DFT results

Formula	Symmetry	Theory	Mean atomic volume [Å3/atom]	observed
C₄H₈Cl₂O₂Sn	P2₁/c	r2SCAN+rVV10	11.9	volume 12.81 Å³/atom (298 K, diffraction)